[r²SCAN+rVV10] Ga4GeBi2Te [I-42m] (remark: without scattering by electrons; metallic, and in good metals electrons carry most of the heat; the lattice part leaves out scattering by electrons, so may be too high): a-axis lattice thermal conductivity at room temperature (r2SCAN, phonon BTE) = 8.20 W m-1 K-1, lattice thermal conductivity along the b axis at room temperature (BTE, r2SCAN) = 8.20 W m-1 K-1, c-axis κ_lat at room temperature from first-principles Boltzmann transport (r²SCAN) = 6.93 W m-1 K-1, Tr(κ_L)/3 of the isotopically pure material at room temperature (BTE, r2SCAN functional) = 7.84 W m-1 K-1, max. principal κ_L (300 K, BTE, r2SCAN) = 8.20 W m-1 K-1
[r²SCAN] bismuth iridium oxide (BiIrO4) [P2_1/c]: mean interband contribution to Im ε between 800 and 2500 nm = 19.7, average C_abs/V of a small sphere in water (λ = 700–1350 nm) = 17.0 μm² per μm³, average C_abs/V of a small sphere in water (λ = 400–700 nm) = 14.9 μm² per μm³
[r²SCAN] Cu2ZnSiS4 [Pc]: volume = 17.9 Å^3/atom; vs experimental value: Cu2ZnSiS4 (Pmn21): volume = 18.26 Å³/atom (296 K, diffraction)
[r²SCAN] α-CuInSe2: net magnetic moment μ = 0.00 μB per atom